formula & symmetry & functional & result & expt. \\
\hline
Cs2TlVF6 & Fm-3m & PBE & density 5.120 g/cm³; mean distance to the nearest neighbour 2.318 Å; lattice constant a 9.375 Å; mean distance from the V site to its 6 nearest neighbours 1.970 Å & density = 5.38 g/cm³ (elpasolite, powder), a = 9.234 Å (diffraction) \\
CaBa2TeO6 & I4/m & HSE06@PBE & computed smallest direct gap 5.161 eV & - \\